First-principles data

With LDA, we obtain for Mg₂Cd₂ZnHgTe₆ [C2] a cell volume per atom of 31.7 Å³/atom. With PET-OMAD-S (machine-learned potential), we obtain for zinc-blende GaP [F-43m] a cell volume per atom of 20.1 Å³/atom. In the lab, GaP (F-43m) shows a volume of 20.24 Å³/atom (diffraction). With SevenNet-0 (machine-learned potential), we obtain for NiAs₂O₆ [P3̄1m] a cell volume per atom of 10.2 Å³/atom. With r2SCAN, we obtain for VSn3O8 [Immm] a cell volume per atom of 11.6 Å³/atom.